First-principles data

- Y2RuSi (Amm2): r²SCAN mean atomic volume 21.9 Å^3/atom
- SiGe (P3m1), +3% biaxial strain in the (0001) plane: PBEsol mean atomic volume 22.5 Å^3/atom
- Ga3Al2P5 (Imm2): GFN1-xTB (tight binding) mean atomic volume 22.0 Å^3/atom
- tetragonal Ni3Ta, -1.2% biaxial strain in the (100) plane: PET-OMat-S (machine-learned potential) mean atomic volume 12.2 Å^3/atom; vs expt.: unstrained Ni3Ta (I4/mmm): volume = 12.26 Å³/atom (diffraction)
- TiPtSi (F-43m), at 3 GPa: MACE-MPA-0 (machine-learned potential) mean atomic volume 16.9 Å^3/atom
- CY2 electride: PBEsol mean atomic volume 22.3 Å^3/atom; vs expt.: volume = 22.71 Å³/atom (diffraction)
- TlAl3P4 (P3m1): PBEsol mean atomic volume 21.9 Å^3/atom
- RbSnSb (P3m1): TM mean atomic volume 37.9 Å^3/atom
- Ba2PdO4 (Cmmm): r2SCAN+D3(BJ)-ATM mean atomic volume 19.3 Å^3/atom
- AgZnPO4 (I-4): SevenNet-0 (machine-learned potential) mean atomic volume 14.8 Å^3/atom; vs expt.: AgZnPO4 (P21/c): volume = 14.08 Å³/atom (296 K, diffraction)
- orthorhombic CS2 (Cmce), at 6 GPa: HSE06+D3 mean atomic volume 19.0 Å^3/atom
- monoclinic CdSSeZn (Cm): Stillinger-Weber (force field) mean atomic volume 23.8 Å^3/atom
- trigonal Br2Cd (P3m1): r2SCAN+rVV10 mean atomic volume 28.7 Å^3/atom
- trigonal BeCd2SSe2 (P3m1): r2SCAN+rVV10 mean atomic volume 23.3 Å^3/atom
- rhombohedral Mg2Ti3 (R-3m): EAM (force field) mean atomic volume 19.4 Å^3/atom
- orthorhombic CrCuO2 (Cmcm), -1.5% uniaxial strain along [100]: PET-OMat-S (machine-learned potential) mean atomic volume 11.4 Å^3/atom; vs expt.: unstrained CrCuO2 (R-3m): volume = 10.91 Å³/atom (diffraction)
- hexagonal AsIn3P2 (P63mc): PET-MAD-S 1.6+D3(BJ) (machine-learned potential) mean atomic volume 26.2 Å^3/atom
- orthorhombic AlNi (Cmmm): HSE06 mean atomic volume 13.7 Å^3/atom; vs expt.: AlNi (Pm-3m): volume = 11.96 Å³/atom (diffraction)
- orthorhombic AsGa2In2Sb3 (Pmm2): SevenNet-0 (machine-learned potential) mean atomic volume 31.5 Å^3/atom
- hexagonal KSbSr (P63/mmc): PET-OMAD-S (machine-learned potential) mean atomic volume 33.9 Å^3/atom
- antiperovskite OPbSr3, -2% biaxial strain in the (110) plane: r2SCAN+rVV10 mean atomic volume 26.3 Å^3/atom; vs expt.: unstrained OPbSr3 (Pm-3m): volume = 27.32 Å³/atom (diffraction)
- cubic Ge3MnNi4 (Im-3m): optB86b-vdW (remark: not the ground state) mean atomic volume 12.3 Å^3/atom
- monoclinic SSe2 (C2), -0.5% biaxial strain in the (010) plane: rVV10 (remark: doubtful: it relaxed to a cell whose proportions differ from the given one's by over 8%) mean atomic volume 25.6 Å^3/atom
- Cd2SeS (P3m1): Stillinger-Weber (force field) mean atomic volume 26.2 Å^3/atom
- AsF3 (Pna21), at 1.5 GPa: PET-MAD-S 1.6+D3(BJ) (machine-learned potential) mean atomic volume 14.2 Å^3/atom
- rhombohedral RbScSe2 (R-3m): SevenNet-l3i5 (machine-learned potential) mean atomic volume 27.9 Å^3/atom
- tetragonal ordered Sn0.3Si0.7 (I-4m2), at 0.5 GPa: MS0 mean atomic volume 23.8 Å^3/atom
- rhombohedral BaI6K2Sn (R3): r²SCAN mean atomic volume 49.2 Å^3/atom
- hexagonal NbRu2 (P-6m2): LDA mean atomic volume 14.4 Å^3/atom
- tetragonal ordered AlP0.5As0.5 (I-42d): PBEsol mean atomic volume 21.6 Å^3/atom
- Zn3Ga (I4/mmm): MS2 mean atomic volume 14.8 Å^3/atom
- orthorhombic Se2Sn (Fdd2): SG4 mean atomic volume 34.4 Å^3/atom; vs expt.: Se2Sn (P-3m1): volume = 25.64 Å³/atom (diffraction)